orthorhombic VTa2NbS8 in Pmmm (-1% biaxial strain in the (001) plane) was studied in PBEsol, where its cell volume per atom equals 19 Å³ per atom. Within PBEsol, W2CTa in R-3m is found to have a cell volume per atom of 14 Å³ per atom. Within PBEsol, hexagonal Ru6GaSn in P-6m2 is found to have a cell volume per atom of 14 Å³ per atom. Experimentally, HgS (F-43m) has a volume of 25.05 Å³/atom (diffraction). beta-HgS in F-43m was studied in PET-OMat-S (machine-learned potential), where its cell volume per atom equals 27 Å³ per atom. rhombohedral K4InTaCl12 in R-3m (+3% biaxial strain in the (0001) plane) was studied in PET-OMAD-S+D3(BJ) (machine-learned potential), where its cell volume per atom equals 27 Å³ per atom. Within SevenNet-0 (machine-learned potential), orthorhombic Ni5AuZn6 in Pmmm (remark: doubtful: it relaxed to a cell whose proportions differ from the given one's by over 8%) is found to have a cell volume per atom of 13 Å³ per atom. Within PBE, monoclinic ZnSnO3 in C2/m (+1.6% biaxial strain in the (100) plane) is found to have a cell volume per atom of 13 Å³ per atom. monoclinic SnGeSi2O8 in P2/m (-0.75% biaxial strain in the (001) plane) was studied in rigid-ion Morse (force field), where its cell volume per atom equals 9 Å³ per atom. rhombohedral Sc2LuAlO6 in R3 was studied in SevenNet-0 (machine-learned potential), where its cell volume per atom equals 12 Å³ per atom. Experimentally, unstrained Lu (P63/mmc) has a volume of 29.50 Å³/atom (diffraction). Within optB88-vdW, hexagonal Lu in P6_3/mmc (+3% biaxial strain in the (0001) plane) is found to have a cell volume per atom of 29 Å³ per atom. Within PET-OMat-S+D3(BJ) (machine-learned potential), In3Al3P4As2 in Cm is found to have a cell volume per atom of 24 Å³ per atom. Within MS2, monoclinic CsLuC2O6 in C2/c (at 5 GPa) is found to have a cell volume per atom of 13 Å³ per atom.